Simulation summary

* Cs₂KInBr₂Cl₂ [P2/m]: DSH+SOC calculated bandgap energy 5.40 eV
* PdAuIn₂ [Fm3̄m], same cell size and shape as PdNiIn₂: HSE06 calculated bandgap energy 0.00 eV
* trigonal LiNbO₃, under biaxial strain of -0.5% in the (112̄0) plane: evGW@r2SCAN calculated bandgap energy 5.97 eV [experimental value: unstrained LiNbO3 (R3c): band gap 3.97 eV (optical absorption edge)]
* Pt₃Li₂ [P3̄m1], same cell size and shape as Pt₃Ag₂: HSE06 calculated bandgap energy 0.00 eV
* TiFeO₃ [Amm2]: HSE06 (remark: doubtful) calculated bandgap energy 1.45 eV
* In₂Ga₃AsBi₄ [R3m]: MGGAC calculated bandgap energy 0.00 eV
* Lu2Ge2O7 [C2/m]: DD-r2SCANH calculated bandgap energy 7.33 eV
* Y₂ZnAl [Amm2]: SCAN calculated bandgap energy 0.00 eV